At the r2SCAN level, tetragonal MgPt2Ga (P4/mmm) shows a crystal density of 13.46 g/cc, an E_hull (compound itself excluded from the hull) of 5 meV per atom, a crystal binding energy relative to isolated atoms of 4.79 eV atom⁻¹ and a density of states at the Fermi level of 0.20 per eV per atom.

According to r2SCAN, RbLiCu2I4 (I222) has an ion-clamped dielectric constant (r²SCAN) of 3.76.

At the r2SCAN level, tetragonal BaMoN2 (P4/nmm) shows a heat of formation of -0.7 eV atom⁻¹.

At the r2SCAN+rVV10 level, hexagonal KCdSb (P63/mmc) shows a crystal density of 4.52 g/cc, an E_hull (compound itself excluded from the hull) of 29 meV per atom and a crystal binding energy relative to isolated atoms of 2.17 eV atom⁻¹.

According to anisotropic Eliashberg theory in r2SCAN, LaPtSb (P63mc) has a superconducting transition temperature from anisotropic Eliashberg theory with the r2SCAN functional of 0.0 K.

According to r2SCAN, rhombohedral Sr3(BO3)2 (R-3c) has an electron DOS mass of 0.49 m_e, a m*_e along the lightest axis of 0.36 m_e, an electron effective mass in the heaviest direction of 0.58 m_e, a CB to CB+1 separation ΔE at the CBM k-point of 1.20 eV, a DOS effective mass m_d* for holes of 5.74 m_e and a lowest hole effective mass in any crystal direction of 1.96 m_e.

At the r2SCAN level, monoclinic LiGa(TeO3)2 (P21/c) (window: 120 400) shows a frequency of the highest optical mode at q = 0 neglecting LO–TO splitting of 717 cm⁻¹.

According to LDA, rhombohedral La (R-3m) has a mean atomic volume of 32 Å³ per atom. As measured, La (Fm-3m) has a volume of 37.03 Å³/atom (diffraction).

At the r2SCAN+rVV10 level, trigonal Sn2Sb2Se5 (P-3m1) shows a heat of formation of -0.3 eV atom⁻¹. Experimentally, Sn2Sb2Se5 (phase not stated) has a formation enthalpy of -338.6 kJ/mol (298 K, EMF).

At the r2SCAN+D4 level, tetragonal HgMoO4 (I41/amd) shows a crystal density of 6.75 g/cc.

According to r2SCAN, from the optical spectrum, tetragonal NaSrBiI2 (P4/nmm) has an ω_p,intra of 3.96 eV.

According to r2SCAN, monoclinic CaSc2S4 (C2/m) has a heat of formation of -2.2 eV atom⁻¹.

According to HSE06, monoclinic TlInSn2S4 (C2/m) has a computed direct gap E_g^dir of 1.56 eV.

At the isotropic Eliashberg theory in PBEsol level, tetragonal Na2PtH3 (P42/mmc) shows an isotropic Migdal–Eliashberg critical temperature of 0.0 K.

According to HSE06+D3, rhombohedral Ge2H (R-3m) has a computed band gap of 1.3 eV.

At the r2SCAN, of the electrons alone, at long wavelengths level, monoclinic MgCdSi2As4 (Pc) shows a refractive index anisotropy (Δn) of 0.055 and a refractive index of 3.113.

At the r2SCAN+rVV10 level, cubic Na3AsSe4 (I-43m) shows a heat of formation of -0.8 eV atom⁻¹.

According to HSE06, rhombohedral Na3GeS3 (R-3) has a computed band gap of 3.3 eV.

At the r2SCAN level, orthorhombic Th2(CN2)N2 (Cmce) shows a mean atomic volume of 15 Å³ per atom.

At the r2SCAN level, FeRhIr4 (Pmmm) shows a total magnetic moment per atom of 0.4 μB/atom.

According to GW (G₀W₀@r2SCAN), tetragonal Ga4GeSiTe2 (I-4) (start: r²SCAN) has a computed band gap of 1.4 eV.

At the r2SCAN level, Sr2Mg2Sb3As (P4mm) shows a total magnetic moment per atom of 0.0 μB/atom.

According to PBEsol, hexagonal LiCaAl2Si2 (P63/mmc) has a heat of formation of -0.2 eV atom⁻¹.

At the r2SCAN level, rhombohedral Li2Ag2Sn (R-3m) shows a mean atomic volume of 18 Å³ per atom.